Calculated properties

InGa2AlAs4 [#121]
functional: rVV10
remark: without LO-TO splitting
highest zone-center phonon: 342 cm⁻¹

CoPdCu2N [#123], (001)-plane biaxial strain: -4.5%
functional: PET-OMat-S (machine-learned potential)
remark: without LO-TO splitting
highest zone-center phonon: 690 cm⁻¹

InSbS3 [Pmn21], on the lattice of BiSbS3
functional: r²SCAN+D3(BJ)
remark: doubtful: a control may not isolate what it is meant to, or may not be quite as described; without LO-TO splitting
highest zone-center phonon: 353 cm⁻¹

magnesium oxide [#156]
functional: DFT (PBEsol)
remark: without LO-TO splitting
highest zone-center phonon: 660 cm⁻¹
lab value: MgO (rocksalt, Fm-3m): highest zone-centre phonon 396.5 cm⁻¹ (single crystal, 295 K, infrared reflectance)